Benchmark for Ca2BN2F (Pnma)

Volume. Calculations give 13.84 Å³/atom with DFT-r2SCAN, 13.61 Å³/atom with DFT-PBEsol, 13.72 Å³/atom with r2SCAN+D4, 13.95 Å³/atom with DFT-HSE06 and 13.88 Å³/atom with PET-MAD-S 1.6 (machine-learned potential). Experiment gives 13.91 Å³/atom (diffraction).

Density. Calculations give 2.76 g/cm³ with DFT-r2SCAN. Experiment gives 2.745 g/cm³ (orthorhombic, from X-ray cell).